DFT results

monoclinic lead hexafluorozirconate (PbZrF6) [C2/m] was studied in r2SCAN, where its density equals 6.18 g/cm³, its energy above competing phases equals -11 meV/atom and its cohesive energy equals 5.25 eV/atom. Measurements on PbZrF6 (Cmme) find a density of 5.9 g/cm³.

Within the study of a defect (r2SCAN+rVV10, against HSE06's band edges, with one trapped carrier's self-interaction removed), Sn on Te's site in Cd7ZnTe8 [F-43m] is found to have a defect's formation energy in mid-gap, under the growth that favours it of 1.83 eV and a defect's formation energy in mid-gap on its cheapest site, under the growth that favours it of 1.83 eV.

Within r2SCAN, Sr3Ag4Si4 [Immm] is found to have a volume of 23 Å³ per atom.

Within HSE06, CaAl2O4 [P21/m] is found to have a volume of 10 Å³ per atom. Experiment gives CaAl2O4 (P21/c) a volume of 12.73 Å³/atom (diffraction).

Within r2SCAN, an A15 Mo3Pt(211) slab [Pm-3n] is found to have a work function of 4.4 eV.

Within r2SCAN, an orthorhombic Zr4GeN2(023) slab [Cmcm] is found to have a work function of 3.4 eV.

Within PBEsol, trigonal Sc9Al3O2 [P-3m1] is found to have a net moment of 0.0 μB per atom.

monoclinic Ba3Si2As4 [C2/c] was studied in r2SCAN, where its shear modulus equals 25 GPa and its Young's modulus equals 62 GPa.

double perovskite NaLaMgWO6 [C2/m] was studied in r2SCAN, where its net moment equals 0.0 μB per atom.

orthorhombic Y7Pd2Te2 [Imm2] was studied in r2SCAN+rVV10 (remark: the magnetic order is undecided), where its net moment equals 0.1 μB per atom.

Within r2SCAN+rVV10, monoclinic Ag16Sn7TcSe16S8 [Pm] is found to have an energy of formation of -0.2 eV per atom.

Within r2SCAN+rVV10, hexagonal Mg2Ge3O8 [P63mc] is found to have a shear modulus of 79 GPa and a Young's modulus of 205 GPa.

Within r2SCAN+rVV10, orthorhombic LaSb3O9 [Cmcm] is found to have a density of 6.31 g/cm³, an energy above competing phases of -57 meV/atom and a cohesive energy of 5.02 eV/atom.

Within HSE06, monoclinic FeTaTe3 [P21/m] is found to have a calculated band gap of 0.3 eV.

Within r2SCAN, monoclinic Pr15SbI16O80 [C2] (remark: 4f moments left out) is found to have a net moment of 0.0 μB per atom.

Within r2SCAN, tetragonal Y2SiSe [I41/amd] is found to have a net moment of 0.0 μB per atom.

Within r2SCAN+rVV10, a neutral vacancy on the Te sublattice in monoclinic Mg2ZnTe3 [Cc] is found to have a change of the net moment by a vacancy of 0.00 μB.

orthorhombic TiSn2Se4 [Pbam] was studied in HSE06, where its calculated least direct gap equals 0.53 eV and its calculated band gap with spin-orbit coupling equals 0.48 eV.

Within r2SCAN, an A15 trivanadium silicide(211) slab is found to have a surface energy of 2.5 J/m².

hexagonal dipotassium ditelluride (K2Te2) [P63/mmc] was studied in HSE06, where its calculated least direct gap equals 1.45 eV and its calculated band gap with spin-orbit coupling equals 1.18 eV.

Mg2CdTeSe2 [P3m1] was studied in r2SCAN+rVV10, where its bulk modulus equals 47 GPa.

Within r2SCAN+rVV10, monoclinic Tl2HfSe3 [P21/m] is found to have a bulk modulus of 35 GPa.

Within r2SCAN+rVV10, Hf4CdGa10Al [P4mm] is found to have a shear modulus of 69 GPa and a Young's modulus of 172 GPa.

Within G₀W₀@HSE06 with spin-orbit coupling, orthorhombic silver metasilicate (Ag2SiO3) [P212121] (start: HSE06) is found to have a calculated band gap of 2.8 eV.